- PdRuCl6 (C2/m): r²SCAN+rVV10 shifted to the HSE06 gap n(589 nm) at 5° from the b axis 2.50, index of refraction at 589 nm for light polarized 3° from the c-axis 2.65, refractive index at 589 nm nearly normal to the bc plane 2.97
- LaH2I (P-3m1, no. 164): r²SCAN+rVV10 shifted to the HSE06 gap n_⊥c (λ = 589 nm) 2.43, refractive index along the c axis at 589 nm 2.39
- NiPd2F8 (C2/m, no. 12): r²SCAN+U shifted to the HSE06 gap refractive index at 589 nm nearly normal to the bc plane 2.05, n(589 nm) at 4° from the b axis 2.08, refractive index along the c axis at 589 nm 2.95
- RbAu3S2 (P-3m1, no. 164): r²SCAN shifted to the HSE06 gap with spin–orbit coupling n_⊥c (λ = 589 nm) 3.00, refractive index along the c axis at 589 nm 2.51
- Li5NiOF5 (P4/mmm, no. 123): r²SCAN+U shifted to the HSE06 gap n_⊥c (λ = 589 nm) 1.59, refractive index along the c axis at 589 nm 1.49
- C10H12CuN4O6 (P-1, no. 2): r²SCAN+rVV10 shifted to the HSE06 gap n(589 nm) at 31° from the b axis 1.62, refractive index at 589 nm in a direction 25° from the a axis 1.75, index of refraction at 589 nm for light polarized 4° from the c-axis 1.78
- V4O5F7 (P1, no. 1): r²SCAN+U shifted to the HSE06 gap index of refraction at 589 nm for light polarized 38° from the c-axis 1.91, index of refraction at 589 nm for light polarized 55° from the c-axis 2.17, refractive index at 589 nm in a direction 17° from the a axis 2.23
- C22H28MgN2O10 (P-1, no. 2): r²SCAN+rVV10 shifted to the HSE06 gap index of refraction at 589 nm for light polarized 53° from the c-axis 1.48, n(589 nm) at 23° from the b axis 1.83, index of refraction at 589 nm for light polarized 39° from the c-axis 2.06
- C6H10O2S (Pnma, no. 62): r²SCAN+rVV10 shifted to the HSE06 gap refractive index along the a axis at 589 nm 1.69, index of refraction along b at a wavelength of 589 nm 1.62, refractive index along the c axis at 589 nm 1.71
- LiAg2MnCl6 (P1, no. 1): r²SCAN+U shifted to the HSE06 gap index of refraction at 589 nm for light polarized 12° from the c-axis 0.97, refractive index at 589 nm in a direction 50° from the a axis 1.49, n(589 nm) at 48° from the b axis 1.69
- 3R-tungsten(IV) selenide (R3m, no. 160): r²SCAN+rVV10 shifted to the HSE06 gap n_⊥c (λ = 589 nm) 4.63, refractive index along the c axis at 589 nm 3.22 [experiment: WSe2 (P63/mmc): refractive index 3.99 (at 1550 nm, in the basal plane, spectroscopic ellipsometry), refractive index 4.5 (at 589 nm, only one index listed)]
- C3H6N4O (P2_1/c, no. 14): r²SCAN+rVV10 shifted to the HSE06 gap index of refraction along b at a wavelength of 589 nm 1.58, index of refraction at 589 nm for light polarized 48° from the c-axis 1.64, refractive index at 589 nm in a direction 17° from the a axis 1.70
- strontium dodecaaluminate (P6_3/mmc, no. 194): r²SCAN shifted to the HSE06 gap n_⊥c (λ = 589 nm) 1.73, refractive index along the c axis at 589 nm 1.72 [experiment: refractive index 1.702 (at 589 nm, in the basal plane), refractive index 1.694 (at 589 nm, along c)]
- BeCoI4 (I-4): r²SCAN+U+rVV10 shifted to the HSE06 gap n_⊥c (λ = 589 nm) 2.14, refractive index along the c axis at 589 nm 2.15
- clinocervantite (antimony dioxide): r²SCAN shifted to the HSE06 gap index of refraction along b at a wavelength of 589 nm 2.13, refractive index at 589 nm in a direction 43° from the a axis 2.20, index of refraction at 589 nm for light polarized 29° from the c-axis 2.27 [experiment: SbO2 (phase not stated): refractive index 2 (at 589 nm, 298 K)]
- AlPSe4 (I222, no. 23): r²SCAN+rVV10 shifted to the HSE06 gap refractive index along the a axis at 589 nm 2.60, index of refraction along b at a wavelength of 589 nm 2.36, refractive index along the c axis at 589 nm 2.38